compound, space group, case, measured, method, remark, result
titanium niobium nitride Ti3NbN4, P4/mmm, -, -, GFN1-xTB (tight binding), -, volume 9 Å³ per atom
calcite calcium carbonate, -, +3% uniaxial strain along [0001], -, DFT (LDA), -, hole mass (harmonic mean over directions) 2.310 m_e
epsilon-dititanium nitride, -, +2.4% biaxial strain in the (001) plane, -, DFT (LDA), -, "density of states within about 0.2 eV of the Fermi level 0.481 states/eV per atom; energy relative to the unstrained cell 20.27 meV/atom; mean in-plane stress, positive in tension 10.89 GPa"
TiTaCN, P4/mmm, on the lattice of TiHfCN, -, DFT-PBE, -, density of states within about 0.2 eV of the Fermi level 0.382 states/eV per atom; mean Fermi velocity 7.332 10⁵ m/s
ZrHfCN, P3m1, -, -, DFT-PBEsol, -, formation energy -1.3 eV per atom
CdO, Fm-3m, -, volume = 12.94 Å³/atom (diffraction), DFT (LDA), -, volume 13 Å³ per atom
yttrium scandium indium nitride YScIn2N4, P4mm, -, -, DFT (LDA), -, calculated band gap 0.4 eV
B2 RuAl, Pm-3m, -, volume = 13.39 Å³/atom (diffraction), DFT-r2SCAN, -, volume 13 Å³ per atom
CdAs2 (cadmium diarsenide), I4122, -1.6% biaxial strain in the (001) plane, -, PBE+D3, -, "energy relative to the unstrained cell 2.154 meV/atom; mean in-plane stress, positive in tension -0.876 GPa"
wurtzite boron monophosphide, -, +2.4% biaxial strain in the (11-20) plane, unstrained BP (F-43m): band gap = 2.0 eV (300 K), PBE0@PBE, -, calculated band gap 2.3 eV
GeCoSi, F-43m, -, -, DFT-PBEsol, -, formation energy -0.4 eV per atom
zinc-blende mercury(II) telluride, -, -, "HgTe (zinc blende, F-43m): highest zone-centre phonon = 116 cm⁻¹ (film, 1.5 K, resonant Raman scattering)", DFT-PBEsol, without LO-TO splitting, highest zone-center phonon 110 cm⁻¹
lanthanum indium germanide LaInGe, P63/mmc, -, -, DFT-PBEsol, -, lowest optical phonon at the zone centre (negative if imaginary) -53.42 cm⁻¹
3C-carborundum, -, +1.5% uniaxial strain along [111], -, DFT (LDA), -, "energy relative to the unstrained cell 3.487 meV/atom; uniaxial stress, positive in tension 8.074 GPa"
RhCuAl2, P3m1, -, -, DFT-r2SCAN, -, bulk modulus 139 GPa
zirconium ruthenium carbide Zr2RuC, P63/mmc, -, -, DFT-PBE, -, density of states within about 0.2 eV of the Fermi level 0.675 states/eV per atom